Calculated properties

wurtzite InN [P63mc], -2.4% biaxial strain in the (0001) plane; PET-OMat-S (machine-learned potential); volume: 16 Å³/atom; vs observed: unstrained InN (P63mc): volume = 15.39 Å³/atom (diffraction)